Computed values

C₇H₉NO₂S [P1, No. 1]
functional: HSE06+D3
remark: doubtful
hole mass (harmonic mean over directions): 4.248 m_e

Pb₂CdS₂Se [C2/m, No. 12]
functional: DFT-r2SCAN
hole mass (harmonic mean over directions): 0.252 m_e
energy relative to the Imm2 order: -1.880 meV/atom

orthorhombic caesium lead bromide, (010)-plane biaxial strain: -1.5%, cell clamped out of plane
functional: r²SCAN+rVV10
hole mass (harmonic mean over directions): 1.429 m_e
experiment: unstrained CsPbBr3 (Pnma): hole mass 0.26 m_e (angle-resolved photoelectron spectroscopy)

Mg2Al2Se5 [P-3m1], at 1 GPa
functional: PBEsol+D3(BJ)
hole mass (harmonic mean over directions): 0.591 m_e

Cs₂InBiI₆ [R3, No. 146], +2.25% shear deformation between [1-100] and [0001]
functional: mTASK
remark: doubtful: the cells may differ in a second way, such as a distortion that only some of them made, so their differences needn't come from the stated change
hole mass (harmonic mean over directions): 0.091 m_e

Ge₂ZnO₃ [P2₁/m, No. 11]
functional: DFT (LDA)
hole mass (harmonic mean over directions): 1.058 m_e

ilmenite-type ZnGeO3 [R-3], +3% shear strain between [1-100] and [0001]
functional: DFT-HSE06
remark: doubtful
hole mass (harmonic mean over directions): 2.500 m_e

C₁₄H₂₄Si₂ [C2/m, No. 12], at 1 GPa
functional: rVV10
remark: doubtful
hole mass (harmonic mean over directions): 2.401 m_e

α-As2Te3 [C2/m], +3% uniaxial strain along [001], other dimensions held
functional: r²SCAN+D3(BJ)
remark: doubtful
hole mass (harmonic mean over directions): 0.494 m_e
experiment: unstrained As2Te3 (C2/m): hole mass 0.5 m_e

Al₄SnSiS₂ [I-4, No. 82]
functional: DFT-PBEsol
hole mass (harmonic mean over directions): 0.368 m_e

LiSr₂AuO₄ [P4/mmm, No. 123]
functional: DFT-r2SCAN
hole mass (harmonic mean over directions): 1.340 m_e

Ba2PbZr3O9 [C2], +1.2% biaxial strain in the (100) plane
functional: DFT-PBEsol
remark: doubtful
hole mass (harmonic mean over directions): 1.435 m_e